| Formula | Symmetry | Case | Theory | Remark | Result | observed |
|---|---|---|---|---|---|---|
| Mo₁₀TiTa | P-1, No. 2 | - | rev-vdW-DF2 | - | mean density of states in a window of roughly ±0.4 eV centred on E_F 0.562 states/eV per atom | - |
| ZrV3Co2 | Fmm2 | - | r²SCAN | - | mean density of states in a window of roughly ±0.4 eV centred on E_F 1.075 states/eV per atom; maximum zone-centre vibrational frequency of the computational cell 328.9 cm⁻¹ | - |
| Mn₂LuGe₂ | Fmmm, No. 69 | - | r²SCAN | - | mean density of states in a window of roughly ±0.4 eV centred on E_F 0.547 states/eV per atom; electron spin polarization in an energy window around E_F -33.18 %; max. atomic spin moment m_s 3.617 μB | Mn2LuGe2 (I4/mmm): ordered moment = 2.32 μB (polycrystal, for Mn, 2 K, neutron powder diffraction) |
| Au₄Ni | I4/m, No. 87 | - | HISS | doubtful: the average over energy may be far from the value at the Fermi level itself, and can even change the other way | mean density of states in a window of roughly ±0.4 eV centred on E_F 0.321 states/eV per atom | - |
| Ba2SrZrAl2O9 | P-3m1 | - | HSE06 | - | mean density of states in a window of roughly ±0.4 eV centred on E_F 0.480 states/eV per atom; maximum zone-centre vibrational frequency of the computational cell 743.6 cm⁻¹; formation energy referenced to the P-3m1 phases of Sr₃ZrAl₂O₉ and Ba₃ZrAl₂O₉ 0.633 meV/atom | - |
| Sr8Pt2PdAu | P-1 | - | r²SCAN | - | mean density of states in a window of roughly ±0.4 eV centred on E_F 0.574 states/eV per atom; Hill shear modulus 7.52 GPa; Hill-averaged Young's modulus 19.84 GPa; maximum zone-centre vibrational frequency of the computational cell 127.0 cm⁻¹; formation energy referenced to the C2/m phases of Sr₄PtPd and Sr₄PtAu -0.258 meV/atom; Voigt-Reuss-Hill Poisson ratio ν_VRH 0.319 | - |
| Sr2MgIn3 | Cm | - | r²SCAN+SOC | - | mean density of states in a window of roughly ±0.4 eV centred on E_F 0.388 states/eV per atom | - |
| Al2B5N6P | R3m | - | revTPSS | - | mean density of states in a window of roughly ±0.4 eV centred on E_F 0.040 states/eV per atom | - |
| GaNiCoHf | Imm2, No. 44 | - | PBEsol | - | mean density of states in a window of roughly ±0.4 eV centred on E_F 0.797 states/eV per atom; maximum zone-centre vibrational frequency of the computational cell 214.8 cm⁻¹ | - |
| Bi₂InCa | C2/m, No. 12 | - | r²SCAN | - | mean density of states in a window of roughly ±0.4 eV centred on E_F 0.429 states/eV per atom; maximum zone-centre vibrational frequency of the computational cell 150.4 cm⁻¹ | - |
| antiperovskite ZnMn₃N | Pm-3m, No. 221 | - | mBEEF | - | mean density of states in a window of roughly ±0.4 eV centred on E_F 0.381 states/eV per atom; electron spin polarization in an energy window around E_F -57.59 %; max. atomic spin moment m_s 3.477 μB | ordered moment = 1 μB (cubic, for Mn, 4.2 K, Mn II site) |
| Au | - | - | r²SCAN+SOC | - | mean density of states in a window of roughly ±0.4 eV centred on E_F 0.281 states/eV per atom; isotropically averaged Drude plasma energy 8.930 eV; direction-averaged resistivity scaling figure of merit (ρ_0λ) 8.465 10⁻¹⁶ Ω m² | plasma energy = 8.83 eV (optical constants) |
| SnTiNb₂S₈ | P-1, No. 2 | uniaxial [001] strain of +3%, laterally clamped | mTASK | - | mean density of states in a window of roughly ±0.4 eV centred on E_F 0.373 states/eV per atom | - |
| GaAlTa₈Ge₂ | P422, No. 89 | - | AM05 | - | mean density of states in a window of roughly ±0.4 eV centred on E_F 0.593 states/eV per atom | - |
| YGe2 | P21/m | - | optB88-vdW | doubtful | mean density of states in a window of roughly ±0.4 eV centred on E_F 0.410 states/eV per atom | - |
| Mg4Nb2Pd3Au3 | I4/mmm | - | PBEsol | - | mean density of states in a window of roughly ±0.4 eV centred on E_F 0.502 states/eV per atom; Hill shear modulus 49.63 GPa; Hill-averaged Young's modulus 131.6 GPa; maximum zone-centre vibrational frequency of the computational cell 329.1 cm⁻¹; Voigt-Reuss-Hill Poisson ratio ν_VRH 0.326; longitudinal sound velocity v_l (polycrystalline) 4.353 km s⁻¹ | - |
| Ga₃Rh₆ZrHf₂ | Immm, No. 71 | - | r²SCAN | - | mean density of states in a window of roughly ±0.4 eV centred on E_F 0.283 states/eV per atom; maximum zone-centre vibrational frequency of the computational cell 224.5 cm⁻¹; formation energy referenced to the I4/mmm phases of HfRh₂Ga and ZrRh₂Ga -0.123 meV/atom | - |
| TaRh3 | R-3m | - | r²SCAN | - | mean density of states in a window of roughly ±0.4 eV centred on E_F 0.544 states/eV per atom | - |
| Sn₃Nb₄Sc₄Ge | I4mm, No. 107 | - | r²SCAN | - | mean density of states in a window of roughly ±0.4 eV centred on E_F 0.752 states/eV per atom | - |
| BiSnCa₂ | P4/mmm, No. 123 | - | r²SCAN | - | mean density of states in a window of roughly ±0.4 eV centred on E_F 0.386 states/eV per atom | - |
| Y2Co3RuP4 | C222 | - | PBEsol+SOC | - | mean density of states in a window of roughly ±0.4 eV centred on E_F 0.592 states/eV per atom; max. atomic spin moment m_s 0.620 μB; largest absolute orbital contribution to an atom's magnetic moment 0.035 μB | - |
| TiHf₂Te₃H₆ | Cm, No. 8 | - | PBEsol | - | mean density of states in a window of roughly ±0.4 eV centred on E_F 0.208 states/eV per atom; maximum zone-centre vibrational frequency of the computational cell 1324 cm⁻¹; formation energy referenced to the R3m phases of HfTeH₂ and TiTeH₂ 9.612 meV/atom | - |
| AlCr₂B₂ MAB phase | - | - | LDA | - | mean density of states in a window of roughly ±0.4 eV centred on E_F 0.560 states/eV per atom | - |
| InAgSr | Imm2, No. 44 | - | HSE12s | - | mean density of states in a window of roughly ±0.4 eV centred on E_F 0.471 states/eV per atom | - |